In the lab, unstrained Fe3Si (Fm-3m) shows a volume of 11.24 Å³/atom (diffraction).
Task: estimate the r²SCAN result for Fe3Si (Fm-3m) (-0.8% uniaxial strain along [001]).
Answer: mean atomic volume 11 Å3/atom

Q: What does r²SCAN give for MgPt5P (P4/mmm)?
A: The electronic density of states near the Fermi level (within about 0.2 eV) is 0.380 states/eV per atom.

Q: What does HSE06 give for TaRu5 (P-62m) (remark: without LO-TO splitting)?
A: The maximum zone-center phonon frequency (no LO-TO splitting) is 232 cm⁻¹.

Task: estimate the PBEsol result for cubic MgSr2Zn (Fm-3m).
Answer: room-temperature resistivity 33 uOhm cm

Task: estimate the PBEsol result for KGaSi (P-6m2).
Answer: calculated direct band gap 0.623 eV

Q: What does r²SCAN give for cubic HfTaAl4 (F-43m) (in the unit cell of HfZrAl4)?
A: The average nearest-neighbor distance is 2.788 angstrom and the mean Ta-site bond distance (CN = 16) is 3.130 angstrom.

Task: estimate the GAM result for tetragonal RhCuAl2 (P4/mmm) (remark: without LO-TO splitting).
Answer: maximum zone-center phonon frequency (no LO-TO splitting) 357 cm⁻¹

Experiment gives MgSiO3 (R-3) a volume of 8.75 Å³/atom (diffraction).
Task: estimate the PET-OMat-S (machine-learned potential) result for akimotoite (magnesium metasilicate).
Answer: mean atomic volume 9 Å3/atom